First-principles data

Within PBE0, AlRe$_2$ (I4/mmm) is found to have an energy of formation of -0.37 eV per atom.
CdGe$_2$Na$_2$S$_6$ (Cc) was studied in HSEsol, where its energy of formation equals -0.78 eV per atom.
Within DFT-r2SCAN, Cl$_4$Ta (C2/m) is found to have an energy of formation of -1.56 eV per atom. Experimentally, Cl4Ta (C2/m) has a formation enthalpy of -705 kJ/mol (monoclinic, 298 K).
CsTi3Bi5 (P6/mmm) was studied in RPBE, where its energy of formation equals -0.31 eV per atom.
Co$_2$Na$_7$O$_6$ (C2/c) was studied in r2SCAN+D4, where its energy of formation equals -1.46 eV per atom.
Within r2SCAN0, AlNiY (P$\bar{6}$2m) is found to have an energy of formation of -0.55 eV per atom.
Within HSE06+D3, pyrochlore AgO$_3$Sb is found to have an energy of formation of -1.05 eV per atom.
Within BLYP, Br$_2$CuO$_2$Sr$_2$ (I4/mmm) (remark: it relaxed far from the starting structure) is found to have an energy of formation of -2.03 eV per atom.
Within DFT-PBE, 1T-S$_2$Zr is found to have an energy of formation of -1.57 eV per atom. Measurements on it find a formation enthalpy of -1.956 eV/atom (298 K).
LiPZn (F$\bar{4}$3m) was studied in BEEF-vdW, where its energy of formation equals -0.57 eV per atom.
Within r2SCAN+U, inverse spinel CuFe2O4 (Imma) is found to have an energy of formation of -1.41 eV per atom. Experiment gives CuFe2O4 (α) a formation enthalpy of -967.97 kJ/mol (298 K).
Within DFT-PBE, Ba$_2$O$_{11}$Te$_2$V$_2$ (P2$_1$/m) is found to have an energy of formation of -2.18 eV per atom.
cubic O$_2$Zr (Fm$\bar{3}$m) was studied in LAK, where its energy of formation equals -3.69 eV per atom. As measured, O2Zr (phase not stated) has a formation enthalpy of -258.2 kcal/mol (298 K).
Within DFT-HSE06, B$_2$CLuNi$_2$ (I4/mmm) is found to have an energy of formation of -0.47 eV per atom.
Within AM05, Os$_2$Si$_3$ (Pbcn) is found to have an energy of formation of -0.53 eV per atom. As measured, it has a formation enthalpy of -49.5 kcal/mol (298 K).
BaO$_9$Ti$_4$ (Pmmn) was studied in DFT-r2SCAN, where its energy of formation equals -3.37 eV per atom.
Within BLYP, orthorhombic GdO$_3$Sc is found to have an energy of formation of -3.64 eV per atom.
Within DFT-HSE06, LaCu2 (P6/mmm) is found to have an energy of formation of -0.20 eV per atom.
C15 GdIr$_2$ was studied in DFT-r2SCAN, where its energy of formation equals -0.83 eV per atom. Experimentally, it has a formation enthalpy of -210 kJ/mol (powder, direct synthesis calorimetry).
Within revPBE, HgSb4S8 (C2/c) (remark: it relaxed far from the starting structure) is found to have an energy of formation of -0.18 eV per atom.
NiB (Cmcm) was studied in DFT-PBE, where its energy of formation equals -0.24 eV per atom. Experiment gives it a formation enthalpy of -46 kJ/mol (quoted from thermochemical reference data).
Within DFT-PBE, MnP-type PtGe (Pnma) is found to have an energy of formation of -0.47 eV per atom. Experiment gives it a formation enthalpy of -0.47 eV per atom (by direct synthesis calorimetry).
Within B3LYP, alpha-F$_2$HK is found to have an energy of formation of -2.40 eV per atom. Experiment gives it a formation enthalpy of -920.1 kJ/mol, or -2.384 eV/atom (tetragonal, 298 K).
CaO was studied in PET-OMat (a learned potential that was trained on PBE), at its own relaxed structure and not DFT's, where its energy of formation equals -2.95 eV per atom. When it is measured, the formation enthalpy is -635.09 kJ/mol.
Within DFT-PBE, B$_4$Cr$_3$ (Immm) is found to have an energy of formation of -0.46 eV per atom. In experiments on it, the formation enthalpy is -281.2 kJ/mol (orthorhombic, 298 K).
Within PET-MAD (a learned potential that was trained on r2SCAN), at its own relaxed structure and not DFT's, D022 Al$_3$Ti is found to have an energy of formation of -0.44 eV per atom. Experimentally, Al3Ti (I4/mmm) has a formation enthalpy of -146.4 kJ/mol, or -0.3793 eV/atom (DO22, 298 K).
Within HSEsol, PRbSe$_6$ (Pca2$_1$) is found to have an energy of formation of -0.40 eV per atom.
Within r2SCAN, corrected for spin-orbit coupling, CRe$_2$ (P6$_3$/mmc) is found to have an energy of formation of -0.05 eV per atom.
Na$_2$OSb$_2$Ti$_2$ (I4/mmm) was studied in DFT-r2SCAN, where its energy of formation equals -1.26 eV per atom.
B2 AlFe was studied in RPBE, where its energy of formation equals -0.28 eV per atom. In the lab, it shows a formation enthalpy of -12.2 kcal/mol (B2).
C15 ZrMo2 (Fd-3m) was studied in BEEF-vdW, where its energy of formation equals -0.13 eV per atom. In experiments on it, the formation enthalpy is -17.4 kJ/mol (powder, high-temperature direct synthesis calorimetry).
Within r2SCAN+rVV10, Hf$_5$Sn$_3$ (P6$_3$/mcm) is found to have an energy of formation of -0.47 eV per atom.